DFT results

At the r²SCAN+rVV10 level, Au2Bi3 [P63/mmc, hexagonal] shows a formation energy from the elements of 0.03 eV per atom.
According to hybrid DFT (HSE06), Li2CaSiTe4 [I-42m, tetragonal] has a calculated smallest valence-to-conduction band separation at the same k-point of 1.12 eV.
According to r²SCAN+U, Na5Cu3Ti4O12 [C2/m, monoclinic] has a formation energy from the elements of -2.40 eV per atom.
At the DFT (r2SCAN) level, Sr3Ca2Ge [P4132, cubic] shows a crystal density of 2.65 g cm⁻³, a decomposition energy (negative if stable) of 191 meV/atom, a cohesive energy of 2.42 eV per atom and a density of states at the Fermi level of 0.56 per eV per atom.
At the r²SCAN+U level, Cu3NiO4 [C2/m] shows a maximum local magnetic moment of 0.65 μB, a volume magnetization μ0M of 0.00 T and a magnetic energy difference ΔE = E_other − EFM (lowest-energy other order) of -39 meV per magnetic atom.
According to r²SCAN+U, ilmenite-type manganese metastannate has a magnetic moment per atom of 0.00 μB per atom.
According to hybrid DFT (HSE06), AlSi8As [R3m, rhombohedral] has a HSE06 Fermi surface complexity factor for electrons of 13.3, a HSE06 conduction-band effective mass in the light-mass direction of 0.24 m0, a maximum eigenvalue of the electron effective mass tensor at the HSE06 level of 34.07 m0, a min[E_CB2(k) − E_CB1(k)] for k near the CBM (HSE06) of 0.29 eV, an assured HSE06 conduction-band complexity factor of 13.3 and an assured conduction-band density of states effective mass at the HSE06 level of 2.05 m0.
According to DFT (r2SCAN), Mn4FeTe5 (10-14) [R-3m, rhombohedral] (remark: perhaps lowered by a distortion) has an E_surf of 0.45 J/m2.
At the DFT (r2SCAN) level, Li2In3Si2Sb [Imm2] shows a magnetic moment per atom of 0.00 μB per atom.
At the DFT (r2SCAN) level, Mg14GeO13 [R-3m, rhombohedral] shows a magnetic moment per atom of 0.00 μB per atom.
At the DFT (r2SCAN) level, Pt3Al4Si4 [Ibam, orthorhombic] shows a magnetic moment per atom of 0.00 μB per atom.
At the G0W0 with the Bethe-Salpeter equation (from r²SCAN) level, α-Si3N4 [P31c] shows a calculated Eg^opt (G0W0+BSE) of 6.37 eV, an energy of the lowest-lying direct excitonic state at the G₀W₀+BSE level of 6.44 eV and a calculated exciton binding energy included in the optical gap of 0.64 eV. Experiment gives it an optical gap of 5.6 eV (powder, diffuse reflectance edge).
According to r²SCAN+rVV10, AcTa2O6 [P4/mmm, tetragonal] has a B0 of 215 GPa.
At the DFT (r2SCAN) level, LaIrPt2Si [P4mm] shows a B0 of 164 GPa.
According to DFT (r2SCAN), CaAuSn [F-43m, cubic] has a calculated Eg of 0.00 eV.
According to G0W0 from r²SCAN (with r²SCAN's spin-orbit coupling added), NaYCd2Te2Se2 [P-3m1, trigonal] has a calculated minimum direct band gap (G0W0+SOC) of 2.43 eV and a calculated difference between the direct and fundamental band gaps (G0W0+SOC) of 0.04 eV.
At the DFT (r2SCAN) level, Sc5Si2S3 (001) [C2/m, monoclinic] shows an E_surf of 0.93 J/m2.
According to DFT (r2SCAN), orthorhombic gadolinium orthoaluminate (remark: without scattering by spins) has a r2SCAN phonon thermal conductivity in the a direction at 300 K from Boltzmann transport theory of 8.64 W/(m K), a lattice thermal conductivity along the b axis at 300 K (BTE, r2SCAN) of 9.99 W/(m K), a κL along c at 300 K (r2SCAN-BTE) of 11.08 W/(m K), a mean κ_lat at 300 K with no phonon–isotope scattering (r2SCAN phonon BTE) of 9.98 W/(m K) and a maximum directional lattice thermal conductivity at 300 K from the Boltzmann transport equation with r2SCAN of 11.08 W/(m K).
At the DFT (r2SCAN) level, Pr2NiSn4 [Pnma] (remark: 4f moments left out) shows a magnetic moment per atom of 0.00 μB per atom.
At the hybrid DFT (HSE06) level, Lu2ZnS4 [Fd-3m, cubic] shows a calculated smallest valence-to-conduction band separation at the same k-point of 1.65 eV and a calculated band gap with SOC of 1.59 eV. In the lab, Lu2ZnS4 (olivine type, Pnma) shows a band gap of 3.7 eV.
According to DFT (r2SCAN), Mg2Fe3GeSi2N8 [P1, triclinic] has a decomposition energy (negative if stable) of 70 meV/atom and a density of states at the Fermi level of 0.36 per eV per atom.
At the r²SCAN+rVV10 level, the (103) surface of tetragonal WSi2 [I4/mmm] shows an E_surf of 2.86 J/m2.
According to MPB, on r²SCAN with the gap of HSE06, MgZn4Be3Te8 [P-4, tetragonal] has a smallest centre-to-centre separation of a waveguide pair at λ = 633 nm of 616 nm.
According to DFT (r2SCAN), SiPo2 [P21/c] has a magnetic moment per atom of 0.00 μB per atom.